DFT results

Calculations on a two-dimensional structure of CdBr₂ with DFT (LDA) yield an electron affinity of 4.1 eV.
With HSE06@PBE, we obtain for In3P2As (P3m1) a calculated smallest direct gap of 0.804 eV.
Calculations on SnSi₅Ge₆ (#5) with DFT-PBEsol (remark: without LO-TO splitting) yield a highest zone-center phonon frequency of 401 cm⁻¹.
With DFT (LDA), we obtain for Ta₃TiC₄ (#47) (-1.5% uniaxial strain along [010]) a volume of 10 Å³ per atom.
Calculations on InGa₂Bi₃ (#156) (+1.6% biaxial strain in the (0001) plane) with DFT-PBE yield a density of states within about 0.2 eV of the Fermi level of 0.135 states/eV per atom, an energy relative to the unstrained cell of 3.564 meV/atom and a mean in-plane stress, positive in tension of 1.038 GPa.
With DFT-r2SCAN, we obtain for ordered Cd₀.₅Hg₀.₅Te (#156) (remark: without LO-TO splitting) a highest zone-center phonon frequency of 139 cm⁻¹.
With TPSS, we obtain for TaVSe₂ (#166) (on the lattice of TaVS2) a density of states within about 0.2 eV of the Fermi level of 0.991 states/eV per atom and a mean Fermi velocity of 3.715 10⁵ m/s.
Calculations on TiSi₅N₈ (#216) with GFN1-xTB (tight binding) yield a lowest optical phonon at the zone centre (negative if imaginary) of 225.8 cm⁻¹.
With DFT-PBEsol, we obtain for ordered PtGe₀.₅Si₀.₅ (#26) (+2.25% shear strain between [001] and [100]) a density of states within about 0.2 eV of the Fermi level of 0.234 states/eV per atom, an energy relative to the unstrained cell of 1.467 meV/atom and a shear stress of 1.344 GPa.
Calculations on ZrNb₃O₈ (#47) with MACE-MPA-0 (machine-learned potential) yield a bulk modulus of 214 GPa.
Calculations on cubic K₂TeCl₆ (#225) with DFT (LDA) yield a hole mass (harmonic mean over directions) of 1.699 m_e.
Calculations on hexagonal-diamond Ge (P63/mmc) (+2.4% biaxial strain in the (0001) plane, other dimensions held) with Tersoff (force field) (remark: without LO-TO splitting) yield a highest zone-center phonon frequency of 317 cm⁻¹. Experimentally, unstrained Ge (4-layer polytype, P63/mmc) has a highest zone-centre phonon of 299 cm⁻¹ (powder, Raman).